Calculated properties

Q: What does GGA-PBEsol give for Nb<sub>3</sub>B<sub>4</sub> (space group No. 71)?
A: The mean atomic volume is 10.3 Å3/atom.
When it is measured, the volume is 10.97 Å³/atom (diffraction).

Task: estimate the TPSSh result for CaSnO<sub>3</sub> (space group No. 148) (-4.5% biaxial strain in (0001), no Poisson relaxation).
Answer: theoretical band gap E<sub>g</sub> 5.00 eV
In experiments on unstrained CaSnO3 (R-3), the band gap is 4.4 eV (powder, optical absorption).

Task: estimate the r²SCAN result for Nb<sub>2</sub>PtPd<sub>3</sub> (space group No. 25) (-0.75% equibiaxial strain in (100)).
Answer: density of states within about 0.2 eV of the Fermi energy 0.599 states/eV per atom, strain energy 2.110 meV/atom and mean biaxial stress (tension positive) -2.896 GPa

Q: What does HSE03 give for MgY<sub>2</sub>Zn<sub>2</sub>Cd<sub>2</sub> (space group No. 1)?
A: The density of states within about 0.4 eV of the Fermi energy is 0.507 states/eV per atom.

Q: What does PBEsol+DMFT give for BaRu<sub>2</sub>Ge<sub>2</sub> (space group No. 70) (+3% biaxial strain in (010), no Poisson relaxation)?
A: The highest long-lived on-site d-electron moment in the paramagnetic (PM) phase is 0.042 μ_B, the largest instantaneous d-shell magnetic moment is 1.445 μ_B and the QP mass enhancement is 1.141.

Task: estimate the r²SCAN result for CrZn (space group P4/nmm) (spins up-down-up-down).
Answer: net magnetization 0.00 μ_B/atom

Q: What does SG4 give for Nb<sub>3</sub>Si<sub>2</sub> (space group No. 127)?
A: The mean atomic volume is 15.6 Å3/atom.

Q: What does GGA-PBEsol give for TaNbPd<sub>3</sub> (space group No. 99)?
A: The ΔH<sub>f</sub> is -0.38 eV/atom.